Simulation summary

According to PET-OMat-S (machine-learned potential), MnMo (Pm-3m) has a Voigt–Reuss–Hill shear modulus of 51.53 GPa, a Young's modulus (Voigt–Reuss–Hill average) of 142.2 GPa, an elastic stiffness constant C11 of 239.9 GPa, an elastic stiffness constant C12 of 176.4 GPa, an elastic stiffness constant C44 of 71.35 GPa and an isotropic Poisson ratio (VRH) of 0.380.
At the PET-OMat-S+D3(BJ) (machine-learned potential) level, Sn3N4 (I-43d) shows a Voigt–Reuss–Hill shear modulus of 31.19 GPa, a Young's modulus (Voigt–Reuss–Hill average) of 81.56 GPa, an elastic stiffness constant C11 of 80.99 GPa, an elastic stiffness constant C12 of 65.34 GPa and an elastic stiffness constant C44 of 70.80 GPa. Experiment gives Sn3N4 (γ, spinel, Fd-3m) a shear modulus of 64 GPa (nanoindentation).
At the MACE-MPA-0+D3(BJ) (machine-learned potential) level, HAlO2 (Pmn21) shows a Voigt–Reuss–Hill shear modulus of 142.1 GPa, a Young's modulus (Voigt–Reuss–Hill average) of 323.2 GPa and a ΔE relative to Pnma of 17.78 meV/atom. As measured, it has a shear modulus of 145.2 GPa (single crystal, Brillouin scattering).
According to DFT (PBEsol), MgCd2Te3 (P3m1) has a Voigt–Reuss–Hill shear modulus of 13.26 GPa, a Young's modulus (Voigt–Reuss–Hill average) of 35.80 GPa, an elastic stiffness constant C11 of 61.63 GPa, an elastic stiffness constant C12 of 31.37 GPa and an elastic stiffness constant C13 of 27.15 GPa.
According to DFT-LDA, beta-Si3N4 (P63/m) (started as P63/m) has a Voigt–Reuss–Hill shear modulus of 120.5 GPa, a Young's modulus (Voigt–Reuss–Hill average) of 311.0 GPa, an elastic stiffness constant C11 of 416.9 GPa, an elastic stiffness constant C12 of 195.1 GPa and an elastic stiffness constant C13 of 111.2 GPa. In experiments on it, the shear modulus is 123 GPa (β), the Young's modulus is 310 GPa (β, ceramic, isotropic polycrystal), the C11 is 433 GPa (β, single crystal), the C12 is 195 GPa (single crystal, Brillouin scattering) and the C13 is 120 GPa (β).
According to MACE-MPA-0 (machine-learned potential), YScIn2O6 (P-3m1) has a Voigt–Reuss–Hill shear modulus of 54.92 GPa, a Young's modulus (Voigt–Reuss–Hill average) of 147.0 GPa, an elastic stiffness constant C11 of 229.2 GPa, an elastic stiffness constant C12 of 140.0 GPa, an elastic stiffness constant C13 of 106.7 GPa and an elastic stiffness constant C33 of 206.2 GPa.
At the MACE-MPA-0 (machine-learned potential) level, ScYAlN3 (P3m1) shows a Voigt–Reuss–Hill shear modulus of 107.6 GPa, a Young's modulus (Voigt–Reuss–Hill average) of 269.5 GPa, an elastic stiffness constant C11 of 333.5 GPa, an elastic stiffness constant C12 of 127.0 GPa, an elastic stiffness constant C13 of 81.45 GPa and an elastic stiffness constant C33 of 382.5 GPa.
At the r2SCAN meta-GGA level, ordered Cd0.5Zn0.5Te (P-4m2) shows a Voigt–Reuss–Hill shear modulus of 19.00 GPa, a Young's modulus (Voigt–Reuss–Hill average) of 49.94 GPa, an elastic stiffness constant C11 of 74.41 GPa, an elastic stiffness constant C12 of 22.13 GPa and an elastic stiffness constant C13 of 36.96 GPa.
According to PET-MAD-S 1.6 (machine-learned potential), GaAl2NAs2 (P3m1) has a Voigt–Reuss–Hill shear modulus of 41.51 GPa, a Young's modulus (Voigt–Reuss–Hill average) of 107.9 GPa, an elastic stiffness constant C11 of 135.9 GPa, an elastic stiffness constant C12 of 68.19 GPa, an elastic stiffness constant C13 of 50.18 GPa and an elastic stiffness constant C33 of 207.8 GPa.
At the DFT-LDA level, Y2ScAlN4 (R-3m) shows a Voigt–Reuss–Hill shear modulus of 122.0 GPa, a Young's modulus (Voigt–Reuss–Hill average) of 305.2 GPa, an elastic stiffness constant C11 of 365.2 GPa, an elastic stiffness constant C12 of 135.9 GPa, an elastic stiffness constant C13 of 106.1 GPa and an elastic stiffness constant C33 of 416.3 GPa.
At the DFT (PBEsol) level, SnO (Fm-3m) shows a Voigt–Reuss–Hill shear modulus of 23.53 GPa, a Young's modulus (Voigt–Reuss–Hill average) of 65.75 GPa, an elastic stiffness constant C11 of 166.6 GPa, an elastic stiffness constant C12 of 76.54 GPa, an elastic stiffness constant C44 of 14.76 GPa and an isotropic Poisson ratio (VRH) of 0.397.
According to GFN1-xTB (tight binding), ordered GaSb0.25As0.75 (P-43m) has a Voigt–Reuss–Hill shear modulus of 27.20 GPa, a Young's modulus (Voigt–Reuss–Hill average) of 70.30 GPa, an elastic stiffness constant C11 of 81.37 GPa, an elastic stiffness constant C12 of 43.88 GPa, an elastic stiffness constant C44 of 34.91 GPa and an isotropic Poisson ratio (VRH) of 0.292.
According to MACE-MPA-0 (machine-learned potential), Sc2O2Se (I4/mmm) has a Voigt–Reuss–Hill shear modulus of 30.00 GPa, a Young's modulus (Voigt–Reuss–Hill average) of 80.53 GPa, an elastic stiffness constant C11 of 213.2 GPa, an elastic stiffness constant C12 of 46.99 GPa, an elastic stiffness constant C13 of 29.46 GPa and an elastic stiffness constant C33 of 144.8 GPa.
At the PET-MAD-S 1.6 (machine-learned potential) level, L12 Pt3Ga shows a Voigt–Reuss–Hill shear modulus of 67.96 GPa, a Young's modulus (Voigt–Reuss–Hill average) of 184.4 GPa, an elastic stiffness constant C11 of 278.2 GPa, an elastic stiffness constant C12 of 181.9 GPa, an elastic stiffness constant C44 of 85.61 GPa and an isotropic Poisson ratio (VRH) of 0.356.
At the PET-MAD-S 1.6 (machine-learned potential) level, Hf2Nb2VC5 (R3m) shows a Voigt–Reuss–Hill shear modulus of 171.1 GPa, a Young's modulus (Voigt–Reuss–Hill average) of 416.7 GPa, an elastic stiffness constant C11 of 467.1 GPa, an elastic stiffness constant C12 of 131.4 GPa, an elastic stiffness constant C13 of 142.2 GPa and an elastic stiffness constant C33 of 451.4 GPa.
According to DFT (PBEsol), SnGe2S3 (P3m1) has a Voigt–Reuss–Hill shear modulus of 31.38 GPa, a Young's modulus (Voigt–Reuss–Hill average) of 78.33 GPa, an elastic stiffness constant C11 of 115.5 GPa, an elastic stiffness constant C12 of 25.47 GPa, an elastic stiffness constant C13 of 36.10 GPa and an elastic stiffness constant C33 of 58.78 GPa.